Calculated properties

| formula | symmetry | theory | incompressibility [GPa] | expt. |
|---|---|---|---|---|
| baddeleyite (zirconium dioxide) | - | HSE06+D3, Reuss's bound, as under hydrostatic pressure | 149 | bulk modulus = 159 GPa (powder, 298 K, synchrotron X-ray diffraction under hydrostatic pressure) |
| ferric oxychloride (FeOCl) | Pmmn, No. 59 | r2SCAN+rVV10, Reuss's bound, as under hydrostatic pressure | 31 | bulk modulus = 45 GPa (FeOCl type, 6 K, XRD equation of state) |